Computed values

Within r2SCAN+U, CaCrO8P2 (#12) (remark: the magnetic order is undecided) is found to have a largest atomic moment of 1.79 μB, a magnetisation of 0.17 T and a lead of parallel spins over the best other order of 0.0 meV per magnetic atom.
Fe3Mn2 (#15) was studied in r2SCAN, where its largest atomic moment equals 3.61 μB, its magnetisation equals 2.78 T, its size of the spin polarisation at Fermi level equals 47 % and its lead of parallel spins over the best other order equals 44 meV per magnetic atom.
BiO6Ru2 (#162) was studied in r2SCAN, where its largest atomic moment equals 1.29 μB, its magnetisation equals 0.00 T and its lead of parallel spins over the best other order equals -39 meV per magnetic atom.
Within r2SCAN, Bi2La2O7 (#227) (remark: the magnetic order is undecided) is found to have a largest atomic moment of 0.05 μB, a magnetisation of 0.03 T and a size of the spin polarisation at Fermi level of 33 %.
Within r2SCAN, manganese distannide (#140) is found to have a largest atomic moment of 3.58 μB, a magnetisation of 0.00 T, a size of the spin polarisation at Fermi level of 0.00 % and a lead of parallel spins over the best other order of -78 meV per magnetic atom. Experiment gives it an ordered moment of 2.33 μB (for Mn).
AgClF (#15) was studied in HSE06, where its largest atomic moment equals 0.44 μB and its magnetisation equals 0.00 T.
CPbTiV (#164) was studied in r2SCAN (remark: the magnetic order is undecided), where its largest atomic moment equals 0.43 μB, its magnetisation equals 0.00 T, its size of the spin polarisation at Fermi level equals 0.00 % and its lead of parallel spins over the best other order equals -2 meV per magnetic atom.
Ni2GeO4 (Fd-3m) was studied in r2SCAN+U+rVV10, where its largest atomic moment equals 1.70 μB, its magnetisation equals 0.00 T and its lead of parallel spins over the best other order equals -3 meV per magnetic atom. As measured, it has an ordered moment of 2.2 μB (cubic, for Ni, 4.2 K).
Within r2SCAN, antiperovskite tetracobalt nitride is found to have a largest atomic moment of 2.15 μB, a magnetisation of 1.58 T, a size of the spin polarisation at Fermi level of 78 % and a lead of parallel spins over the best other order of 120 meV per magnetic atom. In the lab, Co4N (Pm-3m) shows an ordered moment of 1.75 μB (film, for Co, 17 K, polarised neutron reflectivity at 0.5 T).
Within r2SCAN, CCo2Ta4 (#227) is found to have a largest atomic moment of 1.39 μB, a magnetisation of 0.39 T, a size of the spin polarisation at Fermi level of 17 % and a lead of parallel spins over the best other order of 25 meV per magnetic atom.
Within r2SCAN+rVV10, CoSb2Sc6 (#189) is found to have a largest atomic moment of 1.06 μB, a magnetisation of 0.20 T, a size of the spin polarisation at Fermi level of 39 % and a lead of parallel spins over the best other order of 64 meV per magnetic atom.
CCaCo (#131) was studied in r2SCAN, where its largest atomic moment equals 1.66 μB, its magnetisation equals 0.00 T, its size of the spin polarisation at Fermi level equals 0.00 % and its lead of parallel spins over the best other order equals -131 meV per magnetic atom.
CoN2Sr2 (#139) was studied in r2SCAN, where its largest atomic moment equals 2.06 μB, its magnetisation equals 0.00 T and its lead of parallel spins over the best other order equals -11 meV per magnetic atom.
Within r2SCAN, CoGaMn (#164) is found to have a largest atomic moment of 3.54 μB, a magnetisation of 0.00 T, a size of the spin polarisation at Fermi level of 0.00 % and a lead of parallel spins over the best other order of -25 meV per magnetic atom.
Al2Fe5Ga (#123) was studied in r2SCAN, where its largest atomic moment equals 2.80 μB, its magnetisation equals 1.41 T, its size of the spin polarisation at Fermi level equals 42 % and its lead of parallel spins over the best other order equals 19 meV per magnetic atom.
Within HSE06, Cu2GaS3 (#9) is found to have a largest atomic moment of 0.22 μB and a magnetisation of 0.09 T.
Within r2SCAN, AlO6Pt2 (#136) (remark: the magnetic order is undecided) is found to have a largest atomic moment of 0.12 μB, a magnetisation of 0.09 T, a size of the spin polarisation at Fermi level of 5 % and a lead of parallel spins over the best other order of 3 meV per magnetic atom.
Within r2SCAN, Dy3InMg (#63) (remark: 4f moments left out; the magnetic order is undecided) is found to have a largest atomic moment of 0.29 μB, a magnetisation of 0.00 T, a size of the spin polarisation at Fermi level of 0.00 % and a lead of parallel spins over the best other order of -3 meV per magnetic atom.
Ca3Mg2Ni13 (#166) was studied in r2SCAN+rVV10, where its largest atomic moment equals 0.55 μB, its magnetisation equals 0.22 T, its size of the spin polarisation at Fermi level equals 39 % and its lead of parallel spins over the best other order equals 12 meV per magnetic atom.
CsF6NiTl (#74) was studied in r2SCAN+U, where its largest atomic moment equals 1.73 μB, its magnetisation equals 0.00 T and its lead of parallel spins over the best other order equals -22 meV per magnetic atom.
Sr4V3O10 (I4/mmm) was studied in r2SCAN (remark: the magnetic order is undecided), where its largest atomic moment equals 0.86 μB and its size of the spin polarisation at Fermi level equals 98 %.
Cr2O5Si (#141) was studied in r2SCAN, where its largest atomic moment equals 2.37 μB, its magnetisation equals 0.00 T and its lead of parallel spins over the best other order equals -95 meV per magnetic atom.
MnS8Ta4 (#194) was studied in r2SCAN+rVV10, where its largest atomic moment equals 4.04 μB, its magnetisation equals 0.19 T, its size of the spin polarisation at Fermi level equals 20 % and its lead of parallel spins over the best other order equals 11 meV per magnetic atom. In the lab, Mn0.25TaS2 (alloy) shows an ordered moment of 4.2 μB (for Mn, 4.2 K).
Within r2SCAN, Na2S3U (#12) (remark: the magnetic order is undecided) is found to have a largest atomic moment of 1.94 μB, a magnetisation of 0.17 T, a size of the spin polarisation at Fermi level of 100 % and a lead of parallel spins over the best other order of 0.0 meV per magnetic atom.